First-principles data

AuCd<sub>2</sub>InS<sub>4</sub> in I-42m was studied in rev-vdW-DF2, where its E<sub>f</sub> equals -0.55 eV atom⁻¹.
tau-MnAl (+1% uniaxial strain along [100], other dimensions held) was studied in HISS (remark: doubtful), where its lowest zone-center optical phonon frequency (negative if imaginary) equals 217.8 cm⁻¹.
Within DFT-r2SCAN, L12 TaRh<sub>3</sub> (-2.4% uniaxial strain along [001]) is found to have a crystallographic density D<sub>x</sub> of 14.22 g cm⁻³, a mean nearest-neighbour distance of 2.710 Å, a shortest Rh–neighbor distance in the first coordination shell of 2.710 Å, a maximum first-shell Rh–neighbour separation r<sub>max</sub> of 2.754 Å and an avg. transverse strain ε<sub>T</sub> of 0.784 %.
Cs<sub>2</sub>NaCdF<sub>6</sub> in Fm-3m (+3.6% biaxial strain in the (001) plane) was studied in DFT-HSE06, where its theoretical energy band gap equals 0.00 eV.
Within DFT-PBEsol, MgSbAs in Pna2<sub>1</sub> (remark: doubtful) is found to have a mean high-frequency relative permittivity of 11.10 and a n<sub>∞</sub> (orientational average) of 3.331.
Within r2SCAN+D3(BJ), InGa<sub>3</sub>AlAs<sub>5</sub> in R3m is found to have a conduction-band effective mass of 0.06 m_e.
Within DFT-PBEsol, RhPt<sub>2</sub>Zn in P4/mmm (remark: without LO-TO splitting) is found to have a maximum zone-center phonon frequency (no LO-TO splitting) of 217 cm⁻¹.
Within HSE06+D3(BJ), HfSn<sub>4</sub>S<sub>6</sub>Se<sub>4</sub> in P3m1 (+1.5% biaxial strain in the (0001) plane) is found to have a theoretical smallest direct gap of 1.648 eV.
Within DFT-PBEsol, Cs<sub>2</sub>PbCl<sub>2</sub>At<sub>2</sub> in I4/mmm is found to have an orientationally averaged effective hole mass (harmonic average) of 0.599 m_e, a G<sub>Hill</sub> of 5.06 GPa, a polycrystalline Young's modulus (Hill) of 13.60 GPa, a stiffness matrix element C11 of 38.53 GPa and a stiffness matrix element C12 of 8.39 GPa.
Within r2SCAN+D3(BJ)-ATM, TiSi2-type TiGe<sub>2</sub> (+1% biaxial strain in the (100) plane) is found to have a density of states within about 0.2 eV of the Fermi energy of 0.345 states/eV per atom, an elastic strain energy of 3.047 meV per atom and a mean in-plane normal stress in the tension-positive convention of 2.986 GPa.
Within MS0, ScHfTi<sub>2</sub>C<sub>4</sub> in P2/m is found to have a density of states within about 0.2 eV of the Fermi energy of 0.275 states/eV per atom.
Within PET-MAD-S 1.6 (machine-learned potential), Ga<sub>3</sub>AlBN<sub>5</sub> in R3m (remark: without LO-TO splitting) is found to have a maximum zone-center phonon frequency (no LO-TO splitting) of 1127 cm⁻¹.
Within DFT-r2SCAN, Sr<sub>2</sub>Al<sub>3</sub>Ge in Pmm2 is found to have a resistivity ρ at 300 K of 43.5 uOhm cm.
K<sub>2</sub>PtS<sub>2</sub> in Cmc2<sub>1</sub> was studied in DFT-HSE06, where its cell volume per atom equals 25.1 Å^3/atom. Experimentally, K2PtS2 (Immm) has a volume of 23.82 Å³/atom (diffraction).
AlN in Fm-3m (+2.4% biaxial strain in the (001) plane, other dimensions held) was studied in DFT-PBEsol, where its theoretical energy band gap equals 3.92 eV. Experimentally, unstrained AlN (wurtzite, P63mc) has a band gap of 6.2 eV (300 K, direct).
Hf<sub>2</sub>ZrTiO<sub>8</sub> in Cmm2 was studied in DFT-PBEsol, where its lowest zone-center optical phonon frequency (negative if imaginary) equals 73.22 cm⁻¹, its orientation-averaged phonon thermal conductivity at room temperature equals 5.691 W m-1 K-1 and its mean phonon thermal conductivity κ<sub>ph</sub> at room temperature, excluding phonon-isotope scattering equals 5.706 W m-1 K-1.